DFT results

Calculations on Zr3Au2Zn4 (C2/m) with DFT-PBEsol yield a formation energy of -0.45 eV/atom.
Calculations on the neutral V_O defect (next to 2 Ir and 1 Ti) in TiIrO4 (No. 31) (relative to the pure elements, supercell of 48 atoms) with DFT-HSE06 (remark: doubtful: it includes the strain energy of another functional's geometry) yield a formation energy of 3.37 eV.
Calculations on the (11-20) surface of KTlI2 (R-3m) (4.9 Å film) with DFT (LDA) yield an ionization potential of 5.51 eV.
Calculations on Sr2AgO2Br (No. 166) with DFT-r2SCAN yield a volume of 23.2 Å³/atom.
Calculations on the (110) surface plane of Ti2TaMn3 (No. 123) (8.4 Å thick film) with DFT-PBEsol (remark: doubtful) yield a surface energy of 3.00 J/m2.
Calculations on the (11-20) surface plane of rhombohedral SrUO4 (3.9 Å thick film) with DFT-PBEsol yield an electron affinity of 2.74 eV.
With DFT-r2SCAN, we obtain for the Sn_Sb defect (site 1 of 3) in Ca2TiPd3Sb4 (No. 21) (1 of 12 replaced) a density of states within about 0.4 eV of the Fermi level of 0.373 states/eV per atom, a spin polarisation near the Fermi level of 22.00 % and a largest spin moment on one atom of 0.502 μB.
Calculations on the (100) surface plane of TaCo3 (No. 139) (5.4 Å thick film) with DFT-r2SCAN yield a density of states within about 0.2 eV of the Fermi level of 0.630 states/eV per atom, a spin polarisation near the Fermi level of -25.25 % and a largest spin moment on one atom of 1.837 μB.
Calculations on Ca2AgCu3P4 (P-4m2) with MACE-MPA-0 (machine-learned potential) yield a shear modulus (Hill average) of 27.94 GPa, a Young's modulus (Hill average) of 75.18 GPa, an elastic constant C11 of 117.7 GPa, an elastic constant C12 of 61.25 GPa, an elastic constant C13 of 60.33 GPa and an elastic constant C33 of 130.4 GPa.
Calculations on ScCu5 (No. 216) with DFT-PBEsol yield a density of states within about 0.4 eV of the Fermi level of 0.533 states/eV per atom.
Calculations on the (100) surface plane of YRh2GaSi (No. 129) (6.1 Å thick film) with PET-OMat-S (machine-learned potential) yield a surface energy of 1.42 J/m2.
Calculations on ordered In0.8Ga0.2N (No. 44) with DFT-HSE06 yield a theoretical smallest direct gap of 0.806 eV. When In0.8Ga0.2N (alloy, P63mc) is measured, the band gap is 0.98 eV (film, 10 K, photoluminescence).